beta-HfNBr: calculated and measured properties

### Lattice constant a
| source | value | notes |
|---|---|---|
| r2SCAN+D3(BJ) | 3.604 Å | calculated |
| PBE+D3(BJ) | 3.599 Å | calculated |
| measured | 3.61 Å | single crystal, single-crystal X-ray diffraction |

### Lattice constant c
| source | value | notes |
|---|---|---|
| PBE+D3(BJ) | 29.2 Å | calculated |
| r2SCAN+D3(BJ) | 29.34 Å | calculated |
| measured | 29.294 Å | single crystal, single-crystal X-ray diffraction |